DFT results

LaIr2Al3 (Cmcm) / r2SCAN / imaginary part of the interband dielectric function at 0.5 eV: 46 / imaginary part of the interband dielectric function at 0.75 eV: 46 / imaginary part of the interband dielectric function at 1 eV: 45 / imaginary part of the interband dielectric function at 1.25 eV: 29 / imaginary part of the interband dielectric function at 1.5 eV: 20 / imaginary part of the interband dielectric function at 2 eV: 14
CuNb3O8 (P21/c) / HSE06 / calculated band-gap energy: 1.78 eV [expt.: band gap 1.27 eV (powder, optical absorption edge)]
BaSr2Mg (I4/mmm) / r2SCAN / compression modulus: 13 GPa
La2IrGe3 (P6/mmm) / r2SCAN / ΔH_f: -0.94 eV/atom
Ca2CuP (Amm2) / HSE06 / calculated band-gap energy: 0.00 eV
Cu2PdTe2Se (C2/m) / r2SCAN / (ρλ)_max (worst transport axis): 193 ×10⁻¹⁶ Ω m²
La7Al (Fm-3m) / r2SCAN / abs. cross section per particle volume (small sphere in water, 400–700 nm): 12 μm²/μm³ / abs. cross section per particle volume (small sphere in water, 700–1350 nm): 2.8 μm²/μm³
YNi2Ge (P63/mmc) / r2SCAN / plasma frequency: 5.21 eV / rms electron group velocity at E_F: 5.43 ×10⁵ m/s / ρ·λ: 10.8 ×10⁻¹⁶ Ω m² / minimum plasma frequency: 4.28 eV / plasma frequency along the direction where it is highest: 5.62 eV / resistivity scaling figure of merit ρλ for the best axis: 9.27 ×10⁻¹⁶ Ω m²